Computed values

Task: estimate the MACE-MPA-0+D3(BJ) (machine-learned potential) result for rhombohedral MgIn2SiO6 (R3).
Answer: atomic volume 10.5 Å^3/atom

Task: estimate the GGA-PBEsol result for Al2SeS (Pmn21).
Answer: harmonic mean of the directional hole effective masses 0.727 mₑ, G_H 14.24 GPa, E_VRH 37.03 GPa, ν_H 0.301 and aggregate compressional wave velocity V_P 4.208 km s⁻¹

Task: estimate the AM05 result for tetragonal BaSO4 (I41/amd).
Answer: harmonic mean of the directional hole effective masses 5.186 mₑ

Task: estimate the HSE06 hybrid DFT result for wolframite-type ScNbO4 (P2/c) (-2% uniaxial strain along [001]).
Answer: calculated minimum direct energy gap 5.309 eV, strain energy 3.288 meV atom⁻¹ and σ_uniaxial (tensile > 0) -4.505 GPa
Experiment gives ScNbO4 (P2/c) an optical gap of 4.8 eV (from a fit with excitons, not a Tauc plot, at room temperature, by diffuse reflectance, on a powder).

Task: estimate the GGA-PBEsol result for Mg3NiO4 (Pm-3m) (+1.5% uniaxial strain along [110]).
Answer: atomic volume 9.2 Å^3/atom

Q: What does GGA-PBEsol give for trigonal RbPbSbCl6 (P312) (at 1.5 GPa)?
A: The wavenumber of the lowest-lying optical phonon at the Brillouin zone centre (negative if imaginary) is -38.33 cm^-1, the average electronic part of the relative permittivity is 3.609, the isotropically averaged refractive index n(λ → ∞) is 1.900 and the optical anisotropy Δn (n_e − n_o) is -0.161.

Q: What does SevenNet-0 (machine-learned potential) give for monoclinic Lu2NbBiO8 (C2)?
A: The bulk modulus K is 134 GPa.

Q: What does GGA-PBEsol give for monoclinic Ge3PbC4 (Pm) (remark: without LO-TO splitting)?
A: The top zone-centre optical mode is 1074 cm^-1.

Q: What does PET-OMat-S (machine-learned potential) give for trigonal Zr3NbAl2C2 (P3m1)?
A: The wavenumber of the lowest-lying optical phonon at the Brillouin zone centre (negative if imaginary) is 68.59 cm^-1.

Task: estimate the r2SCAN meta-GGA result for 10H-ZnS (P63mc) (+0.75% biaxial strain in the (11-20) plane).
Answer: strain energy 0.965 meV atom⁻¹ and ⟨σ_∥⟩ (tension positive) 1.056 GPa

Task: estimate the HSEsol+SOC result for hexagonal InSnSb (P63mc) (-1.2% uniaxial strain along [0001]).
Answer: atomic volume 28.3 Å^3/atom

Task: estimate the r2SCAN meta-GGA result for tetragonal CsSrAs (P4/nmm).
Answer: mass density 3.931 g/cm^3, ⟨d_NN⟩ 3.303 Å, lattice constant a 5.477 Å, unit-cell edge length c 8.321 Å and avg. NN distance at the Sr site (4 neighbors) 3.136 Å